First-principles data

1. CaTi2Ga4 (I4/mmm): r2SCAN density of states within about 0.4 eV of the Fermi level 0.709 states/eV per atom
2. Y5SnS4 (I4/m), (100) surface, 13.3 Å film: HSE06 computed band gap 0.00 eV
3. AgGaS2 (Fdd2): HSE06 computed band gap 2.27 eV [measured: AgGaS2 (I-42d): band gap 2.64 eV (optical absorption edge)]
4. NbZnGa (P4/nmm): HSE06 density of states within about 0.2 eV of the Fermi level 0.172 states/eV per atom
5. FrBe₂BO₃F₂ (R32, No. 155), neutral Fr vacancy defect (Vac_Fr), 36-atom cell: r2SCAN net spin moment of the cell 1 μB, largest spin moment on one atom 0.071 μB
6. HfPtS₄ (P3̄m1, No. 164), neutral S antisite on the Pt site (S_Pt), 24-atom cell: HSE06+D3(BJ) computed gap between filled and empty levels 0.559 eV
7. Hf6In5Sb (Cmmm): PET-OMat-S (machine-learned potential) (remark: without LO-TO splitting) highest zone-center phonon 162 cm-1
8. Cd₂OSe (Pnma, No. 62), (100) surface, 9.0 Å film: r2SCAN+D4 ionization potential 4.92 eV